DFT results

Cu2SnTe3 in Cmc21 | MACE-MPA-0 (machine-learned potential) | volume 30 Å³ per atom
Ba2SnTiO6 in Fm-3m, -1.5% uniaxial strain along [110] | PET-MAD-S 1.6 (machine-learned potential) | volume 13 Å³ per atom
Ga4NP2As in Cm | GFN1-xTB (tight binding) | volume 20 Å³ per atom
Ta8Ni3Pt in P422 | EAM (force field) | volume 16 Å³ per atom
W4BC in P2/c | r2SCAN | volume 13 Å³ per atom
AlSc2InN4 in P2/m | r2SCAN | volume 11 Å³ per atom
Ti4FeRh in P4/mmm, -1% uniaxial strain along [110] | PBEsol | volume 14 Å³ per atom
ferruccite (sodium fluoborate) in Cmcm, +2.4% uniaxial strain along [001] | MACE-MPA-0+D3(BJ) (machine-learned potential) | volume 12 Å³ per atom [experimental value: unstrained NaBF4 (Cmcm): volume = 12.11 Å³/atom (diffraction)]
Si6H12N3OP in R3m | rVV10 | volume 12 Å³ per atom
NiMoCl6 in R-3 | vdW-DF2 | volume 23 Å³ per atom
Ga2Si2Se7 in C2/m | SCAN | volume 26 Å³ per atom
MgZrF6 in P4/mmm, P4/mmm order with 33% unlike pairs | r2SCAN | volume 17 Å³ per atom
ZnAu2Ga in P63/mmc | vdW-DF3-opt2 | volume 18 Å³ per atom
SnSi5C6 in R3, -2% uniaxial strain along [0001] | GFN1-xTB (tight binding) | volume 11 Å³ per atom
Sc5Ge3 in P63/mcm, +3% biaxial strain in the (0001) plane | r²SCAN+SOC | volume 21 Å³ per atom
Mn3Fe2Ni in P3m1 | r2SCAN | volume 13 Å³ per atom
RuRh4Si5 in Cmmm | PBEsol | volume 13 Å³ per atom
Sr2AuZn in P21/m, -0.75% biaxial strain in the (001) plane | PET-MAD-S 1.6 (machine-learned potential) | volume 30 Å³ per atom
AgLiWO4 in C2, I-4 order | r2SCAN | volume 16 Å³ per atom
Hf2VIn in P4/mmm, -0.5% biaxial strain in the (001) plane | r2SCAN | volume 20 Å³ per atom
PbMn2F6 in P-31m, no spin | SCAN+rVV10 | volume 13 Å³ per atom
CdMg3Se2Te2 in R3m | HSE06 | volume 30 Å³ per atom
Zn4SeTe2S in Cm | HSE06 | volume 25 Å³ per atom
TlMgSbBr6 in P312 | PBEsol | volume 34 Å³ per atom
C6H14N4O4Te2 in P-1 | rVV10 | volume 12 Å³ per atom
C26H8Br2F14N2O4 in P-1, at 2 GPa | SevenNet-l3i5+D3(BJ) (machine-learned potential) | volume 10 Å³ per atom [experimental value: C26H8Br2F14N2O4 (P-1) at ambient pressure: volume = 11.57 Å³/atom (100 K, diffraction)]
C10H8BCl2N2 in P-1, at 1 GPa | HSE06+D3 | volume 10 Å³ per atom [experimental value: C10H8BCl2N2 (P-1) at ambient pressure: volume = 11.18 Å³/atom (100 K, diffraction)]
AgKIn2O2 in Cm | MACE-MPA-0 (machine-learned potential) | volume 24 Å³ per atom
beryllium sulphide in P42/mnm | r2SCAN | volume 15 Å³ per atom
C5H4Br2OS2 in C2/c, at 1 GPa | HSE06+D3(BJ) | volume 14 Å³ per atom [experimental value: C5H4Br2OS2 (C2/c) at ambient pressure: volume = 15.00 Å³/atom (100 K, diffraction)]
Nb4WSe10 in R3m, -3% biaxial strain in the (0001) plane | rVV10 | volume 21 Å³ per atom
In3AsSb2 in P-3m1, P-3m1 order with 17% unlike pairs | MACE-MPA-0 (machine-learned potential) | volume 27 Å³ per atom